AuRbO<sub>2</sub> in Cmcm, no. 63 | mBJ | theoretical minimum vertical band gap 3.022 eV
ZnScInO<sub>4</sub> in R3m, no. 160, +3% strain applied along the [1-100] axis | LAK | theoretical minimum vertical band gap 2.301 eV
Cd<sub>5</sub>S<sub>2</sub>SeTe<sub>2</sub> in I-4m2, no. 119 | HSE06+D3(BJ) | theoretical minimum vertical band gap 1.226 eV
TiHfSn<sub>2</sub>O<sub>6</sub> in I4mm, no. 107, in the Ge<sub>2</sub>HfTiO<sub>6</sub> lattice | r2SCAN | theoretical minimum vertical band gap 2.408 eV
BiKS<sub>2</sub> in R-3m, no. 166 | PBEsol | theoretical minimum vertical band gap 1.684 eV [experiment: BiKS2 (alloy, Fm-3m): band gap 1.23 eV (diffuse reflectance)]
LuAlO3 in R3c | HSE06@PBE | theoretical minimum vertical band gap 6.980 eV
ZnO in P6<sub>3</sub>/mmc, no. 194 | HSE06+D3(BJ) | theoretical minimum vertical band gap 2.330 eV [experiment: ZnO (P63mc): band gap 3.37 eV (powder, 10 K, photoluminescence)]
Zr<sub>2</sub>HfO<sub>6</sub> in I4/mmm, no. 139 | HSE06@PBE | theoretical minimum vertical band gap 5.488 eV
RbAgO in I4/mmm | HSE06@PBE | theoretical minimum vertical band gap 2.980 eV
CuAsPCl in P3m1, on the lattice of CuSbPCl | r²SCAN+D3(BJ) | theoretical minimum vertical band gap 0.646 eV
LiOH in P4/nmm, no. 129, (001)-plane biaxial strain: +1% | HSE06@PBE | theoretical minimum vertical band gap 6.104 eV
SnCaCl<sub>4</sub> in P4/nmm, no. 129, in the CaGeCl<sub>4</sub> lattice | HSE06 | theoretical minimum vertical band gap 3.844 eV